CeHSe (I4_1md) / the Hubbard-I limit (on PBEsol, with multiplets scaled to measurement) / f ion's valence in the Hubbard-I limit 3 / energy to bring an electron from the filled bands into the f shell, in the Hubbard-I limit 5.5 eV